With PET-OMat-S (machine-learned potential), we obtain for rhombohedral BaTiO₃ (-1% [0001] uniaxial strain) a volume of 13.5 Å³/atom. In the lab, unstrained BaTiO3 (R3m) shows a volume of 12.84 Å³/atom (diffraction).